Simulation summary

Compound  Symmetry  Case  Method  Remark  Result  observed
CN2Ta3  #44  Imm2 chemical order, 33% hetero-pairs  revTPSS  -  density of states within about 0.4 eV of the Fermi level 0.402 states/eV per atom  -
YGaN2  I41/amd  -  DFT-PBEsol  -  lowest optical phonon at the zone centre (negative if imaginary) -239.9 cm⁻¹  -
Mo2NbP4Ta  #156  -  SevenNet-l3i5 (machine-learned potential)  -  lowest optical phonon at the zone centre (negative if imaginary) 94.75 cm⁻¹  -
hexagonal FeTe  -  -1% [0001] uniaxial strain  DFT (LDA)  doubtful  volume 17.6 Å³/atom  unstrained FeTe (P63/mmc): volume 17.67 Å³/atom (diffraction)
GeO6Si2  #5  +1.2% [001] uniaxial strain  MACE-MPA-0 (machine-learned potential)  -  volume 13.7 Å³/atom  -
Cd5HgS6  #8  +1.5% equibiaxial strain in (001), other strain components zero  Stillinger-Weber (force field)  -  energy relative to the unstrained cell 5.201 meV/atom; mean in-plane stress, positive in tension 2.179 GPa  -
body-centered cubic V  -  biaxial ε∥ = +1.5%, (110) plane  EAM (force field)  -  energy relative to the unstrained cell 3.828 meV/atom; mean in-plane stress, positive in tension 2.911 GPa  -
AgMgScTl  #216  -  DFT (r2SCAN)  -  density of states at the Fermi level 0.360 states/eV per atom; mean Fermi velocity 7.201 10⁵ m/s  -
hcp Cd  -  +2% equibiaxial strain in (0001), other strain components zero  AM05  without LO-TO splitting  highest zone-center phonon 111 cm-1  -
Al9CoEuPd  #187  -  DFT-PBEsol  -  calculated band gap 0.00 eV  -
Co2Fe3Ni  #65  -  DFT-PBE  -  volume 11.5 Å³/atom  -
α-F2Pb  -  -  HSEsol  -  calculated band gap 5.49 eV  F2Pb (phase not stated): band gap 5.8 eV (300 K)
Mg2O8Ti3  #186  -0.75% [0001] uniaxial strain  DFT-PBEsol  -  energy relative to the unstrained cell 0.308 meV/atom; uniaxial stress, positive in tension -1.108 GPa  -
ZrTaNb2N4  Pmm2  -3% biaxial strain in the (001) plane, other dimensions held  DFT (r2SCAN)  -  mean distance to the nearest neighbour 2.164 Å; shortest distance from Ta to its first shell of neighbours 2.176 Å; longest distance from Ta to its first shell of neighbours 2.189 Å  -
NbSSe  #164  -  hybrid DFT (HSE06)  -  calculated band gap 0.00 eV  -
InSe4Ta  #65  -  PBEsol+D3(BJ)-ATM+SOC  -  density of states within about 0.2 eV of the Fermi level 0.224 states/eV per atom  -
BaO6Ru2Sr  #44  -  LAK  -  magnetic moment 0.40 μB/atom  -
Mo4Se3Te5  #6  -  DFT (LDA)  doubtful: the average over energy may be far from the value at the Fermi level itself, and can even change the other way  density of states within about 0.4 eV of the Fermi level 0.375 states/eV per atom  -
PdCuNiSn  F-43m  at 5 GPa  vdW-DF  -  density of states within about 0.2 eV of the Fermi level 0.555 states/eV per atom; mean Fermi velocity 6.395 10⁵ m/s  -
ReSTe  #187  pressurized to 8 GPa  DFT-PBE  -  magnetic moment 0.07 μB/atom  -
Mn4O5  #63  -  DFT-PBE  not the ground state  volume 10.4 Å³/atom  -
K2NiF4-type O4Sr2Ti  -  pressurized to 15 GPa  DFT-PBEsol  -  volume 12.3 Å³/atom  O4Sr2Ti (I4/mmm) at ambient pressure: volume 13.58 Å³/atom (diffraction)
GdRu4Ga8  I4/mmm  +1.5% biaxial strain in the (001) plane  DFT-PBEsol  -  density of states within about 0.4 eV of the Fermi level 0.764 states/eV per atom; spin polarisation near the Fermi level -0.07 %; largest spin moment on one atom 6.785 μB; energy relative to the unstrained cell 4.749 meV/atom; mean in-plane stress, positive in tension 2.952 GPa  -
HfSi4Ti  #38  biaxial ε∥ = -3.6%, (010) plane  DFT-PBE  -  density of states within about 0.2 eV of the Fermi level 0.270 states/eV per atom; mean in-plane stress, positive in tension -9.391 GPa  -
Fe2AsSb  Amm2  +2% biaxial strain in the (001) plane  PET-OMat-S (machine-learned potential)  -  energy relative to the unstrained cell 7.123 meV/atom; mean in-plane stress, positive in tension 3.589 GPa  -
Br2Cs2I4Sn  #44  -1.6% [001] uniaxial strain  DFT-PBE  -  volume 45.7 Å³/atom  -
BNSi2  #25  -  DFT-PBE  -  density 3.021 g/cm³; mean distance to the nearest neighbour 1.795 Å; lattice constant a 2.621 Å; lattice constant b 3.570 Å; lattice constant c 4.758 Å; mean distance from the Si site to its 4 nearest neighbours 2.228 Å  -
AlFeNi6  #123  -  SevenNet-0 (machine-learned potential)  -  formation energy -0.23 eV/atom  -
In3Al5P8  Cm  -  GFN1-xTB (tight binding)  -  shear modulus (Hill average) 30.96 GPa; Young's modulus (Hill average) 80.74 GPa  -
Sb2Se2Te  -  free-standing 2D crystal  DFT-PBE  without LO-TO splitting  highest zone-center phonon 190 cm-1  -
CdGeNa2  #216  -  PET-MAD-S 1.6 (machine-learned potential)  -  longitudinal speed of sound in a polycrystal 3.535 km/s; transverse speed of sound in a polycrystal 1.989 km/s; elastic Debye temperature 238.0 K  -
B4PbZn  #47  -  MACE-MPA-0 (machine-learned potential)  doubtful: it relaxed to a cell whose proportions differ from the given one's by over 8%  formation energy 0.54 eV/atom  -